La2PdCuGe2 (P-6m2, #187) | optPBE-vdW | average volume per atom 23.1 Å³/atom
IrRh2Al4 (Cmmm) | HSE06 | calculated band-gap energy 0.00 eV
SrZrO3 (R-3) | r2SCAN | average volume per atom 15.0 Å³/atom; vs lab value: SrZrO3 (Pnma): volume = 13.79 Å³/atom (diffraction)
PtAu2 (C2/m) | HSEsol | average volume per atom 16.2 Å³/atom
PbZn3Se4 (R3m, #160) | HSE06 | calculated lowest direct band-gap energy E_dir 1.915 eV
Ti3GeN2 (P63/mmc) | r2SCAN | E_f -1.51 eV atom⁻¹
Sn8GeSi (I-4) | r2SCAN | electronic density of states near the Fermi level (within about 0.4 eV) 0.038 states/eV per atom | max. Γ phonon freq. (computed cell) 323.7 cm⁻¹ | mixing enthalpy with respect to I-4 Ge9Si and I-4 Sn9Si 10.22 meV per atom
ordered Sc0.25In0.25Al0.5N (C2/m, #12), -0.8% (100) biaxial strain | PBEsol | ΔE vs. the undeformed cell 2.291 meV per atom | mean in-plane stress σ∥ (positive = tensile) -4.378 GPa